NbSe2Br2 in P-1
functional: HSE
calculated least direct gap: 1.92 eV

CsErZnTe3 in Cmcm
functional: HSE
remark: 4f levels left out
calculated least direct gap: 2.16 eV
calculated band gap with spin-orbit coupling: 1.91 eV
experimental value: band gap 2.12 eV (approximate value), band gap 2.12 eV (orthorhombic, approximate)

LaNb7O19 in P321
functional: HSE
calculated least direct gap: 3.79 eV

ZnIn2GeN4 in Pc
functional: HSE06+D3
calculated least direct gap: 1.79 eV
calculated band gap with spin-orbit coupling: 1.79 eV
density: 6.79 g/cm³
energy above competing phases: 18 meV/atom

delta-strontium metasilicate
functional: HSEsol
calculated least direct gap: 6.23 eV
density: 3.92 g/cm³
energy above competing phases: 16 meV/atom
experimental value: SrSiO3 (monoclinic, C2/c): density 3.65 g/cm³

K2B2S7 in C2/c
functional: HSE
calculated least direct gap: 3.85 eV

CaAl2Se4 in Fddd
functional: HSE
calculated least direct gap: 3.91 eV
calculated band gap with spin-orbit coupling: 3.78 eV
density: 3.84 g/cm³
energy above competing phases: -20 meV/atom

BaTa2V2O11 in R-3m
functional: HSE
calculated least direct gap: 4.18 eV
density: 5.13 g/cm³
energy above competing phases: -20 meV/atom
experimental value: band gap 2.36 eV (powder, UV-vis diffuse reflectance)

AgCd2InS4 in Pmn21
functional: HSE
calculated least direct gap: 1.89 eV

TlRe3Se4Cl2 in P-1
functional: HSE
calculated least direct gap: 2.35 eV

barium zinc diphosphate in P-1
functional: HSE
calculated least direct gap: 6.51 eV

SrGa2As2 in P2/m
functional: HSE
calculated least direct gap: 0.87 eV

Ag2MgSiSe4 in Pc
functional: HSE
calculated least direct gap: 2.37 eV
calculated band gap with spin-orbit coupling: 2.29 eV
density: 4.77 g/cm³
energy above competing phases: -4 meV/atom

zirconium(IV) molybdate in Pmn21
functional: HSE
calculated least direct gap: 4.78 eV

Mg2VN3 in Cmc21
functional: HSE
calculated least direct gap: 3.42 eV

BiInO4 in P2/c
functional: HSE
calculated least direct gap: 1.28 eV
density: 8.30 g/cm³
energy above competing phases: 59 meV/atom

zinc-blende CoO in F-43m
functional: r²SCAN
calculated least direct gap: 0.71 eV

CaAlB3O7 in Cmme
functional: r²SCAN
calculated least direct gap: 5.94 eV

Ba3Lu4O9 in R32
functional: HSE
calculated least direct gap: 4.72 eV
experimental value: Ba3Lu4O9 (R3): band gap 5.64 eV (powder, diffuse reflectance)

monoclinic zinc tungsten oxide
functional: HSE
calculated least direct gap: 4.44 eV

CuGaTeS in Cc
functional: HSE
calculated least direct gap: 1.63 eV

Nd3WO6(BO3) in P63
functional: HSE
remark: 4f levels left out
calculated least direct gap: 4.99 eV

beta-Ge3N4 in P63/m
functional: r2SCANh
calculated least direct gap: 3.59 eV
calculated band gap with spin-orbit coupling: 3.59 eV
density: 5.31 g/cm³
energy above competing phases: -169 meV/atom
experimental value: Ge3N4 (rhombohedral, R-3): density 5.25 g/cm³ (pycnometry)

Ca2SnS4 in Cmmm
functional: HSE
calculated least direct gap: 2.06 eV
calculated band gap with spin-orbit coupling: 2.05 eV
experimental value: Ca2SnS4 (orthorhombic): band gap 2.32 eV